Task: estimate the MACE-MPA-0+D3(BJ) (machine-learned potential) result for Zr4N2O5 [I4cm] (under biaxial strain of +2% in the (110) plane).
Answer: volume 12.4 Å3/atom

Q: What does HSE give for WMo5N3 [P3m1]?
A: The volume is 11.7 Å3/atom.

Q: What does MS-PBEl give for SrMg2Cd2 [I4/mmm]?
A: The volume is 28.0 Å3/atom.

Q: What does r²SCAN give for Ge2Sn2STe3 [P4/mmm]?
A: The volume is 27.7 Å3/atom.

Q: What does rev-vdW-DF2 give for Ga2TeS [P3m1] (P3m1 chemical order, 33% hetero-pairs)?
A: The volume is 26.3 Å3/atom.

Q: What does r2SCAN+D4 give for C15H7Cl2N4O2 [P21/c] (remark: doubtful: the cell isn't fully relaxed)?
A: The volume is 11.4 Å3/atom.
Experiment gives it a volume of 11.85 Å³/atom (293 K, diffraction).

Task: estimate the LDA result for zinc aluminum telluride [P-42m].
Answer: volume 28.9 Å3/atom

Q: What does GGA-PBEsol give for Cs2O8IBr [I-4m2]?
A: The volume is 21.0 Å3/atom.

Q: What does r²SCAN give for Na2InBS4 [I-4]?
A: The volume is 21.4 Å3/atom.

Task: estimate the GGA-PBEsol result for zinc hexafluorotitanate [R-3].
Answer: volume 13.4 Å3/atom

Q: What does HSE give for Mg2ScN [R-3m]?
A: The volume is 17.7 Å3/atom.

Task: estimate the rVV10 result for C7H8Se [P2_1].
Answer: volume 10.5 Å3/atom

Task: estimate the TPSS result for BaCaSnBiO6 [F-43m] (at 9 GPa).
Answer: volume 14.3 Å3/atom

Q: What does HSE give for Sr2IrAl2 [C2/m]?
A: The volume is 26.8 Å3/atom.

Q: What does r²SCAN give for Ba2SrScO6 [Fm-3m] (at 4 GPa)?
A: The volume is 16.2 Å3/atom.

Task: estimate the SevenNet-0 (machine-learned potential) result for Zr6ZnBi2 [P-62m].
Answer: volume 23.1 Å3/atom

Task: estimate the rSCAN result for InGa3PSb3 [Amm2] (under biaxial strain of +3% in the (100) plane).
Answer: volume 29.3 Å3/atom

Task: estimate the GGA-PBEsol result for BaSrAu2S2Br2 [P4mm].
Answer: volume 26.8 Å3/atom

Q: What does r²SCAN give for Ga4AlP2As3 [Imm2] (under biaxial strain of -1.2% in the (010) plane)?
A: The volume is 21.4 Å3/atom.

Q: What does r²SCAN give for ZrTi2SnS8 [C2/m]?
A: The volume is 21.9 Å3/atom.

Q: What does GGA-PBEsol give for NbAl2Co [I4/mmm] (spins ferromagnetic)?
A: The volume is 14.3 Å3/atom.

Q: What does r2SCAN+D3(BJ) give for Zr2TiS2Se4 [P3m1] (+2% biaxial strain in the (0001) plane)?
A: The volume is 24.1 Å3/atom.

Q: What does r²SCAN give for double perovskite Ba2FeMoO6 [Fm-3m]?
A: The volume is 13.1 Å3/atom.
In experiments on Ba2FeMoO6 (Fm-3m), the volume is 13.13 Å³/atom (diffraction).

Q: What does r2SCAN+rVV10 give for TaCr2Co5 [Cmmm]?
A: The volume is 11.2 Å3/atom.